First-principles data

PET-OMAD-S (machine-learned potential) run on Ca3Cd2Hg intermetallic (P-3m1) finished: speed of sound (shear waves, polycrystal) = 1.886 km/s, elastic-constant Debye temperature TD = 209.9 K
PBEsol run on GeMoSiW (P3m1) finished: elastic-constant Debye temperature TD = 436.8 K
PBEsol run on ordered In0.25Al0.75P (P-4m2) finished: bulk elastic modulus = 82 GPa
PBEsol run on C (Fd-3m), at 9 GPa finished: Voigt-Reuss-Hill Poisson ratio ν_VRH = 0.091, polycrystalline P-wave velocity = 18.28 km/s, speed of sound (shear waves, polycrystal) = 12.27 km/s, elastic-constant Debye temperature TD = 2258 K; vs experimental value: C (diamond, Fd-3m) at ambient pressure: Poisson's ratio = 0.07 (CVD), longitudinal speed of sound = 18000 m/s (average value), transverse speed of sound = 12300 m/s, Debye temperature = 2240 K (from elastic constants)
PBEsol run on wurtzite InSb (P63mc), started as wurtzite finished: calculated band gap = 0.0 eV; vs experimental value: InSb (zincblende, F-43m): band gap = 0.17 eV (300 K)
PET-MAD-S 1.6 (machine-learned potential) run on B2 RuZr, under biaxial strain of +3% in the (001) plane finished: cell volume per atom = 18 Å³ per atom; vs experimental value: unstrained RuZr (Pm-3m): volume = 17.21 Å³/atom (diffraction)
PBEsol run on cristobalite-like GeSe2 (I-42d) finished: cell volume per atom = 27 Å³ per atom
HSE06+D3(BJ) run on gallium aluminum nitride Ga2AlN3 (P3m1) finished: calculated band gap = 3.7 eV; vs experimental value: Ga2AlN3 (alloy, P63mc): band gap = 4.09 eV (film, photoluminescence peak)
GW (G0W0@PBE) run on sodium yttrium sulfide (R-3m), at 2 GPa finished: calculated smallest direct gap = 4.464 eV
PBEsol run on CaGeN2 (R-3m) finished: average electron effective mass = 0.29 m0
LDA run on beta-sodium azide, at 7.5 GPa finished: average electron effective mass = 1.35 m0
PBEsol run on titanium tantalum vanadium carbide TiTa2VC4 (P4/mmm) finished: electronic density of states near the Fermi level (within about 0.2 eV) = 0.395 states/eV per atom, G_VRH = 231.2 GPa, Hill-averaged Young's modulus = 558.7 GPa, elastic stiffness constant C11 = 717.7 GPa, elastic stiffness constant C12 = 122.4 GPa, elastic stiffness constant C13 = 117.3 GPa
RPBE run on TaNbN (P4/nmm) finished: electronic density of states near the Fermi level (within about 0.2 eV) = 0.585 states/eV per atom
GFN1-xTB (tight binding) run on β-Sn (I41/amd), +1% biaxial strain in the (001) plane finished: cell volume per atom = 23 Å³ per atom; vs experimental value: unstrained Sn (I41/amd): volume = 27.05 Å³/atom (diffraction)
PET-OMAD-S (machine-learned potential) run on ε-titanium dihydride (I4/mmm), at 6 GPa finished: cell volume per atom = 7 Å³ per atom; vs experimental value: TiH2 (I4/mmm) at ambient pressure: volume = 7.25 Å³/atom (diffraction)
PBEsol run on ordered K0.5Li0.5Br (P4/mmm) finished: density = 2.970 g/cm³, average nearest-neighbor distance = 3.061 Å, mean separation ⟨d⟩ between lithium and its 6 closest neighbors = 3.064 Å, mean separation ⟨d⟩ between potassium and its 6 closest neighbors = 3.064 Å